crystal, space group, system, method, result, expt.
hexagonal Mg2Ni, P6222, -, r²SCAN, atomic volume 16.7 Å3/atom, volume = 17.25 Å³/atom (diffraction)
KMgAs, P4/nmm, -, r²SCAN+rVV10, atomic volume 26.3 Å3/atom, -
In3GaO6, Pna21, -, HSE06, magnetic moment 0.00 μ_B/atom, -
BeSiP2, I-42d, V_P, the study of a defect in HSE06 (with r²SCAN's lattice and size correction), HSE06 donor ionization energy 0.76 eV; acceptor transition level of the defect above the valence band maximum (HSE06) 1.71 eV; ΔE between deepest V_anion level and nearest band edge (HSE06) 0.76 eV, -